Calculated properties

Crystal & Symmetry & System & Theory & Result & measured \\
\hline
Al$_{2}$GaN$_{3}$ & P$\bar{3}$m1 & applied [0001]–[1$\bar{1}$00] shear of +1.2% & rMS-RPBEl & calculated band gap 2.99 eV & Al2GaN3 (alloy, P63mc): band gap = 4.87 eV (film, optical transmittance and reflectance) \\
CdO$_{3}$Sr$_{2}$ & Immm & - & DFT (r2SCAN) & density 5.701 g/cm³; mean distance to the nearest neighbour 2.256 Å; lattice constant a 3.454 Å; lattice constant b 4.196 Å; lattice constant c 13.49 Å; mean distance from the Sr site to its first shell of neighbours 2.428 Å & - \\